Simulation summary

Formula; Symmetry; Case; measured; Functional; Remark; Result
SrAg2Ga; R-3m; -; -; DFT (PBEsol); -; lowest optical phonon at the zone centre (negative if imaginary) 47.19 cm⁻¹
CsLuSeTe; R3m; -; -; DFT (PBEsol); -; "hole mass (harmonic mean over directions) 0.322 m_e; shear modulus (Hill average) 21.36 GPa; Young's modulus (Hill average) 53.25 GPa; elastic constant C11 62.33 GPa; elastic constant C12 16.98 GPa"
Ag2ZnSiS4; Pc; +3% biaxial strain in the (010) plane; -; DFT (PBEsol); -; "lowest optical phonon at the zone centre (negative if imaginary) 30.39 cm⁻¹; mean electronic relative permittivity 6.804; long-wavelength refractive index (mean over directions) 2.608"
K4Pt2Se3S; C2; -; -; r2SCAN meta-GGA; -; volume 26 Å³/atom
Ba2BN2I; R-3m; -; -; r2SCAN meta-GGA; -; volume 27 Å³/atom
In3GaN4; P-4m2; -; -; MACE-MPA-0 (machine-learned potential); -; volume 15 Å³/atom
Mg2Hg2Se3Te; P3m1; +2% biaxial strain parallel to (0001); -; vdW-DF3-opt1; -; "energy relative to the unstrained cell 5.222 meV/atom; mean in-plane stress, positive in tension 1.422 GPa"
SrOsIrSe6; P312; -; -; PET-OMat-S (machine-learned potential); doubtful: it relaxed to a cell whose proportions differ from the given one's by over 8%; energy of formation -0.4 eV/atom
CaSn2Br6; R-3m; -; -; r2SCAN meta-GGA; doubtful: it includes the strain energy of another functional's geometry; energy of formation -1.4 eV/atom
Mn2NiPt9; P-3m1; -; -; DFT (PBEsol); -; "lattice constant a 5.453 Å; lattice constant c 6.686 Å; density 18.56 g/cm³; mean distance to the nearest neighbour 2.717 Å; shortest distance from Ni to its first shell of neighbours 2.721 Å; longest distance from Ni to its first shell of neighbours 2.726 Å"
orthorhombic SiS2; Ibam; -; -; PBEsol on HSE06 bands with spin–orbit coupling; -; "electron mobility at 300 K (mean over directions) 80.47 cm²/(V s); hole mobility at 300 K (mean over directions) 26.58 cm²/(V s)"
post-perovskite MgGeO3; Cmcm; -; MgGeO3 (C2/c): volume 10.88 Å³/atom (293 K, diffraction); PET-MAD-S 1.6 (machine-learned potential); -; volume 9 Å³/atom
Na2CaHfTe4; P2/m; -; -; DFT (PBEsol); -; calculated band gap 0.2 eV
BaHfS3; R-3c; -; -; vdW-DF-C09; -; hole mass (harmonic mean over directions) 0.312 m_e
OsB2; P63/mmc; -; -; DFT-LDA; -; energy of formation -0.2 eV/atom
InAl3N3As; R3m; -; -; vdW-DF2; -; calculated band gap 0.0 eV
MgAl; P4/mmm; -; -; DFT (PBEsol); -; volume 19 Å³/atom
YTaO4; Cmc21; -; -; HSE06 hybrid DFT; -; "transverse speed of sound in a polycrystal 3.284 km/s; elastic Debye temperature 458.7 K"
TaRu4Al3; P4/mmm; -; -; HISS; -; density of states within about 0.2 eV of the Fermi level 0.239 states/eV per atom
Zn2STe; P3m1; +2.4% biaxial strain parallel to (11-20); unstrained ZnS0.5Te0.5 (alloy): band gap 2.36 eV; HISS; -; calculated band gap 1.3 eV
Ca3PbF8; Pm-3m; +1.6% biaxial strain in the (001) plane, other dimensions held; -; WC; -; calculated band gap 5.0 eV
TaW2Mo; F-43m; -; -; DFT (PBEsol); -; "elastic constant C44 113.7 GPa; Poisson's ratio (Hill average) 0.306; longitudinal speed of sound in a polycrystal 5.229 km/s; transverse speed of sound in a polycrystal 2.766 km/s; elastic Debye temperature 365.3 K"
HgGaCl4; P-1; -; -; HSE06+D3(BJ); -; energy of formation -1.1 eV/atom
Zn2AsN3; Cmc21; -; -; r2SCAN meta-GGA; -; "hole mass (harmonic mean over directions) 0.930 m_e; highest zone-centre vibration of the computed cell 812.2 cm⁻¹"
PtSSe; C2/m; -; -; DD-RSH-CAM; -; calculated band gap 1.1 eV
ScInN2; Pmmn; at a pressure of 2 GPa; -; DFT (PBEsol); -; "lowest optical phonon at the zone centre (negative if imaginary) 115.3 cm⁻¹; mean lattice thermal conductivity at 300 K 12.71 W/(m K); mean lattice thermal conductivity at 300 K with a single isotope of each element 12.72 W/(m K)"
CuAgCdSnS2Se2; P1; -; -; HSE06 hybrid DFT; -; calculated band gap 1.0 eV
Ti3Sn; Pm-3n; -; -; r2SCAN meta-GGA; -; bulk modulus 122 GPa
Ta3Ni; Pm-3n; -; -; HSE06 hybrid DFT; doubtful: it includes the strain energy of another functional's geometry; energy of formation 0.0 eV/atom
NaLa2TaS6; R3; -; -; r2SCAN meta-GGA; -; static permittivity 21
ZrAgZn2; Fm-3m; -; -; WC; -; calculated band gap 0.0 eV
BaCuZn2; R-3m; -; -; PET-OMAD-S (machine-learned potential); without LO-TO splitting; top optical phonon 197 cm-1